First-principles data

According to DFT-HSE06, YNi2GeAs in I4mm has a computed Eg of 0.0 eV.
At the r2SCANh level, In2Ga2As3P in C2 shows a computed Eg of 1.1 eV.
At the DFT-r2SCAN level, Fr2CsK3Br6 in C2/m shows a computed Eg of 4.7 eV.
At the GW (G₀W₀@PBEsol) level, Ba5SrS2Se4 in C2/m shows a computed Eg of 3.2 eV.
According to DFT-HSE06, Hf4InAl in P-6m2 (on the lattice of Sc4InAl) has a computed Eg of 0.0 eV.
According to DFT-HSE06, Pb2Sn2SeTe3 in R3m (-0.5% biaxial strain in the (0001) plane) has a computed Eg of 0.7 eV.
At the DFT-HSE06 level, CsMgAuSe2 in Cmme shows a computed Eg of 3.1 eV.
At the WC level, BeCu2SnSeS3 in P1 shows a computed Eg of 0.4 eV.
At the r2SCAN+rVV10 level, MnPd2Ga in Fm-3m shows a computed Eg of 0.0 eV.
According to PBE0-1/3, Sb2SO6 in C2/c (-2.25% biaxial strain in the (010) plane) has a computed Eg of 5.6 eV.
At the HLE17 level, post-perovskite CaSnO3 shows a computed Eg of 3.1 eV. Measurements on CaSnO3 (Pnma) find a band gap of 4.4 eV (powder, diffuse reflectance).
At the DFT-HSE06 level, PbGeS2Se2 in C2/m shows a computed Eg of 0.0 eV.
At the HSE06+D3(BJ) level, Hf2TiSe6 in R-3 (-1.5% biaxial strain in the (0001) plane) shows a computed Eg of 0.2 eV.
According to HSE06+D3(BJ), I8Br3Cl in P1 has a computed Eg of 2.3 eV.
At the DFT-PBEsol level, YMn2Si2 in Fmmm shows a computed Eg of 0.0 eV.
According to GW (G₀W₀@r2SCAN), BaVSbO6 in P312 has a computed Eg of 3.3 eV.
According to HISS, AuIn3As2Te2 in P-4m2 has a computed Eg of 0.2 eV.
At the PBE0 level, Y2GeBr2 in R-3m shows a computed Eg of 1.2 eV.
At the DFT-r2SCAN level, Cs2TiI2Br4 in I4/mmm shows a computed Eg of 1.4 eV. When Cs2TiI2Br4 (phase not stated) is measured, the band gap is 1.38 eV.
At the DFT (LDA) level, BaPt3 in R-3m shows a computed Eg of 0.0 eV.
At the TASK level, CsScGeBr6 in P312 (at 1 GPa) shows a computed Eg of 3.3 eV.
At the r2SCAN+rVV10 level, Rh2Co4AlGa5 in I4/mmm shows a computed Eg of 0.0 eV.
According to GW (G₀W₀@PBE), beta-Ga2O3 in C2/m has a computed Eg of 4.1 eV. In the lab, it shows a band gap of 4.9 eV (bulk).
At the DFT-HSE06 level, Ga2Al2P3As in P3m1 (on the lattice of Ga2Al2P3Sb) shows a computed Eg of 1.7 eV.